TiCoAgCu intermetallic (space group #216) | DFT-LDA (remark: doubtful: it includes the strain energy of another functional's geometry) | ΔEf: 0.09 eV atom⁻¹
LaZnCd intermetallic (space group #194) | DFT (PBEsol) | bulk modulus: 55 GPa
cesium magnesium cadmium arsenide CsMg2Cd2As3 (space group #99) | DFT (PBEsol) (remark: doubtful: two programs disagree under PBEsol) | me*: 0.26 mₑ
sodium mercury bismuth sulfide NaHgBiS4 (space group #82) | DFT (PBEsol) | directional harmonic mean hole mass ⟨1/mh*⟩⁻¹: 0.815 mₑ | Voigt–Reuss–Hill shear modulus: 1.84 GPa | Hill-averaged Young's modulus: 5.26 GPa | elastic constant C11: 17.98 GPa | elastic constant C12: 10.26 GPa
rubidium sodium osmium oxide RbNaOsO4 (space group #82) | HSE06 hybrid DFT | cell volume per atom: 21.8 Å³ per atom
Bi2PS (space group #166), constrained to the Bi2AsS lattice | HSE06 hybrid DFT | electronic DOS in a window of about ±0.2 eV centered on the Fermi energy: 0.404 states/eV per atom | mean Fermi speed: 8.929 10⁵ m/s
InAlBi2 intermetallic (space group #160) | DFT (PBEsol) | minimum optical phonon frequency ω_min at the Γ point (imaginary modes negative): 20.40 cm^-1
La5YAl2C2 (space group I4/mmm) | r2SCAN meta-GGA | ΔEf: -0.35 eV atom⁻¹
TiNbNi intermetallic (space group #107) | SevenNet-0 (machine-learned potential) | elastic constant C44: 17.11 GPa | isotropic Poisson ratio (VRH): 0.436 | longitudinal sound velocity vl (polycrystalline): 5.132 km s⁻¹ | shear sound speed (polycrystalline): 1.723 km s⁻¹ | Debye temperature from elastic wave velocities: 236.5 K
magnesium telluride MgTe (space group #216), biaxially strained by +1.6% in the (001) plane | optB88-vdW | E_strain: 1.965 meV per atom | direction-averaged in-plane stress σip (positive for tension): 0.577 GPa
titanium zinc gallium germanide Ti3ZnGa3Ge2 (space group #189), constrained to the Sc3ZnGa3Ge2 lattice | DFT (PBEsol) | electronic DOS in a window of about ±0.2 eV centered on the Fermi energy: 0.807 states/eV per atom
Ag2CuMg intermetallic (space group #25) | HSE06 hybrid DFT (remark: without LO-TO splitting) | highest phonon wavenumber at q = 0 (without LO–TO splitting): 248 cm^-1
InLa2Zn3Al4 intermetallic (space group #115) | MS-B86bl | ΔEf: -0.43 eV atom⁻¹
SrYNO (space group #123) | DFT-LDA | minimum optical phonon frequency ω_min at the Γ point (imaginary modes negative): -173.2 cm^-1
yttrium zirconium phosphide YZrP2 (space group #166) | DFT-LDA | ΔEf: -1.60 eV atom⁻¹
zinc cadmium selenide Zn3CdSe4 (space group #215) | SCAN0 | calculated energy band gap: 3.01 eV; vs experiment: Zn3CdSe4 (alloy, F-43m): band gap 2.46 eV (film, 15 K, photoluminescence)
BC8 Si, biaxially strained by -0.5% in the (111) plane | GFN1-xTB (tight binding) | E_strain: 0.412 meV per atom | direction-averaged in-plane stress σip (positive for tension): -0.677 GPa
Zn2SnGeN4 (space group I-4) | B3LYP | calculated energy band gap: 2.27 eV
Sr2GeO4 (space group P21/m), at 6 GPa | DFT (PBEsol) | cell volume per atom: 14.2 Å³ per atom
Ti2MoZn3 intermetallic (space group #123) | HSE06 hybrid DFT | calculated energy band gap: 0.00 eV
Fe2PtPd intermetallic (space group #65) | PET-OMat-S (machine-learned potential) (remark: without LO-TO splitting) | highest phonon wavenumber at q = 0 (without LO–TO splitting): 268 cm^-1
Pd2AgGa intermetallic (space group #139) | PBEsol+DMFT | largest paramagnetic-state d-shell local moment at long times: 0.005 Bohr magnetons | maximum short-time (τ = 0) d-shell moment: 0.686 Bohr magnetons | mass enhancement factor: 1.017
Ag2HgSnS2Se2 (space group #42), biaxially strained by -2.4% in the (001) plane | PBEsol0 | calculated smallest direct gap: 1.123 eV
Sb2SO6 (space group #15), -2.25% (010) biaxial strain, out-of-plane dimension fixed | HSE06 hybrid DFT | calculated smallest direct gap: 4.429 eV
MgCu4Zn2Ga (space group P4/mmm) | optPBE-vdW | electronic DOS in a window of about ±0.2 eV centered on the Fermi energy: 0.229 states/eV per atom
yttrium ruthenium silicide YRu2Si2 (space group #69) | HISS | cell volume per atom: 16.2 Å³ per atom
cadmium zinc selenide CdZn4Se5 (space group #160), biaxially strained by -0.75% in the (0001) plane | DFT (PBEsol) | E_strain: 0.966 meV per atom | direction-averaged in-plane stress σip (positive for tension): -0.887 GPa
francium rhodium fluoride Fr2RhF5 (space group #123), biaxially strained by -3% in the (001) plane | HSE06 hybrid DFT | calculated energy band gap: 2.36 eV
wurtz-kesterite Ag2ZnSiS4, biaxially strained by +3% in the (010) plane | r2SCAN meta-GGA | maximum first-shell bond length around silver: 2.780 angstrom | out-of-plane strain ε⊥ for the (010) orientation: -3.346 %
gallium vanadium oxide GaVO4 (space group #82) | PET-OMat-S (machine-learned potential) | elastic constant C44: 17.93 GPa | isotropic Poisson ratio (VRH): 0.081
MoW3O12 (space group Pm) | HSE06 hybrid DFT (remark: doubtful: two programs disagree under PBEsol) | calculated energy band gap: 2.60 eV
ZnHfN2 (space group I-42d) | PET-MAD-S 1.6 (machine-learned potential) | Voigt–Reuss–Hill shear modulus: 54.10 GPa | Hill-averaged Young's modulus: 144.7 GPa | elastic constant C11: 179.1 GPa | elastic constant C12: 128.1 GPa | elastic constant C13: 127.7 GPa | elastic constant C33: 215.9 GPa